{"compound": "Cd₄Hg₂STe₅", "space_group": "P3m1", "system": "biaxially strained by -1% in the (0001) plane", "method": "r2SCAN", "V/N [Å^3/atom]": 33.3}
{"compound": "ordered In₀.₅Ga₀.₅P", "space_group": "P3m1", "system": "at 1 gigapascals", "method": "PBEsol", "V/N [Å^3/atom]": 22.4}
{"compound": "ordered Sn₀.₅Ge₂.₅Pb", "space_group": "Cmm2", "method": "PET-OMAD-S (machine-learned potential)", "V/N [Å^3/atom]": 28.5}
{"compound": "ScAg5", "space_group": "P-62m", "method": "HSE06", "V/N [Å^3/atom]": 18.2}
{"compound": "Zr₂NbAu", "space_group": "P4/mmm", "method": "PBEsol", "V/N [Å^3/atom]": 19.3}
{"compound": "Ba₂AuO₂Cl", "space_group": "R-3m", "system": "biaxially strained by +2% in the (11-20) plane", "method": "MACE-MPA-0 (machine-learned potential)", "V/N [Å^3/atom]": 27.8}
{"compound": "BaLa₂InN", "space_group": "P4/mmm", "method": "MS-B86bl", "V/N [Å^3/atom]": 29.3}
{"compound": "SnSi₃CGe₃", "space_group": "Pmm2", "method": "HISS+SOC", "V/N [Å^3/atom]": 19.3}
{"compound": "Cd5S4Te", "space_group": "I-4m2", "method": "HSE06", "V/N [Å^3/atom]": 27.3}
{"compound": "Nb₃In", "space_group": "Pm-3n", "method": "r2SCAN", "V/N [Å^3/atom]": 18.7, "lab value": "volume 18.64 Å³/atom (diffraction)"}
{"compound": "Ni₄GaGe₃", "space_group": "Im-3m", "method": "HSE06", "V/N [Å^3/atom]": 12.3}
{"compound": "Cs2NaZnF6", "space_group": "Fm-3m", "method": "HSE06", "V/N [Å^3/atom]": 17.1}
{"compound": "NaTlFe2S4", "space_group": "C2", "method": "PBEsol", "V/N [Å^3/atom]": 21.0}
{"compound": "ZrPdAg", "space_group": "P4/nmm", "method": "TM", "V/N [Å^3/atom]": 17.9}
{"compound": "Al₃P₂As", "space_group": "I-4m2", "system": "biaxially strained by +3% in the (001) plane", "method": "r2SCAN+D4", "V/N [Å^3/atom]": 21.6}
{"compound": "Cs₂CdZrO₄", "space_group": "I-4", "method": "r2SCAN", "V/N [Å^3/atom]": 21.8}
{"compound": "Cd2Zn3S2Se3", "space_group": "Imm2", "system": "+1% biaxial strain in the (001) plane", "method": "r2SCAN", "V/N [Å^3/atom]": 23.8}
{"compound": "Cu₅Al", "space_group": "P-62m", "method": "PET-OMat-S (machine-learned potential)", "V/N [Å^3/atom]": 12.2}
{"compound": "SrSnPbTe3", "space_group": "Imm2", "method": "PET-OMAD-S (machine-learned potential)", "V/N [Å^3/atom]": 33.8}
{"compound": "V2Nb5", "space_group": "R-3m", "method": "r2SCAN", "V/N [Å^3/atom]": 16.7}
{"compound": "Co4ZrTaSi4", "space_group": "Cmmm", "method": "rev-vdW-DF2", "V/N [Å^3/atom]": 13.0}
{"compound": "Ag2LaPtGa", "space_group": "I4mm", "method": "rVV10", "V/N [Å^3/atom]": 21.7}
{"compound": "InSb₃SeTe₅", "space_group": "Pm", "method": "r2SCAN+D3(BJ)", "V/N [Å^3/atom]": 31.5}
{"compound": "Mg₂NiCu₃", "space_group": "R-3m", "method": "TM", "V/N [Å^3/atom]": 13.5}
{"compound": "Al4AsSbBi2", "space_group": "P2/m", "system": "at 0.5 GPa", "method": "r2SCAN", "V/N [Å^3/atom]": 23.2}
{"compound": "Rb₂PtS₂", "space_group": "Immm", "method": "PBEsol", "V/N [Å^3/atom]": 25.6, "lab value": "volume 26.33 Å³/atom (diffraction)"}
{"compound": "Sc₂Ni₃Rh₃B₄", "space_group": "Cmmm", "method": "PET-OMat-S (machine-learned potential)", "V/N [Å^3/atom]": 11.7}
{"compound": "rocksalt GaTe", "space_group": "Fm-3m", "method": "r2SCAN", "V/N [Å^3/atom]": 25.1, "lab value": "GaTe (C2/m): volume 29.94 Å³/atom (diffraction)"}
{"compound": "PdSn₂", "space_group": "Pnnm", "method": "r2SCAN", "V/N [Å^3/atom]": 22.7, "lab value": "PdSn2 (I41/acd): volume 21.37 Å³/atom (diffraction)"}
{"compound": "HfTe₂", "space_group": "P-3m1", "method": "LDA", "V/N [Å^3/atom]": 27.5}
{"compound": "Al₂B₂P₃Sb", "space_group": "R3m", "method": "PET-OMAD-S (machine-learned potential)", "V/N [Å^3/atom]": 17.5}
{"compound": "CoNiZn₂", "space_group": "P4/mmm", "method": "PET-OMat-S (machine-learned potential)", "V/N [Å^3/atom]": 12.0}